DFT results

## tetragonal Co<sub>2</sub>NiPtGe<sub>2</sub>Si<sub>2</sub> (P4mm)
PBE results
net moment: 0.0 μB/atom

## orthorhombic Hg<sub>3</sub>SeTe<sub>2</sub> (Imm2)
SevenNet-0 (machine-learned potential) results
volume: 35 Å³/atom

## Ag3Al5 (Amm2)
PET-OMat-S (machine-learned potential) results
bulk modulus: 79 GPa

## orthorhombic tridymite (SiO<sub>2</sub>) (C222<sub>1</sub>), -0.5% strain applied along the [100] axis
non-SCC DFTB (tight binding) results
volume: 14 Å³/atom
experiment: unstrained SiO2 (C2221): volume = 15.08 Å³/atom (diffraction)